Simulation summary

Calculations on spinel cobalt(II) orthosilicate (under biaxial strain of -0.5% in the (001) plane) with rigid-ion Morse (force field) yield a volume of 9.6 Å³ per atom. In experiments on unstrained Co2SiO4 (Pnma), the volume is 10.51 Å³/atom (2 K, diffraction).
With optB86b-vdW, we obtain for A15 Mo3Os in Pm-3n a volume of 15.3 Å³ per atom. In experiments on it, the volume is 15.34 Å³/atom (diffraction).
Calculations on Fe3Ni2 in C2/m (-2.4% biaxial strain in the (100) plane) with EAM (force field) yield a volume of 10.8 Å³ per atom.
Calculations on cubic Ba₂ZrTiO₆ in Fm3̄m, no. 225 with DFT-r2SCAN yield a volume of 13.8 Å³ per atom.
With PBE+rVV10L, we obtain for cubic trimagnesium diphosphide (Mg₃P₂) in Pn3̄m, no. 224 a volume of 21.7 Å³ per atom. Experimentally, Mg3P2 (Pn-3m) has a volume of 20.75 Å³/atom (diffraction).
With rev-vdW-DF2, we obtain for monoclinic SnGeSSe in Pm, no. 6 (under biaxial strain of -2% in the (001) plane) a volume of 23.5 Å³ per atom.
With DFT-PBEsol, we obtain for trigonal Ti₃VAl₂C₂ in P3m1, no. 156 (under biaxial strain of +1% in the (0001) plane) a volume of 13.3 Å³ per atom.
Calculations on trigonal TaWMo₂N₄ in P3m1, no. 156 (-1.5% uniaxial deformation along [0001]) with DFT-PBEsol yield a volume of 10.0 Å³ per atom.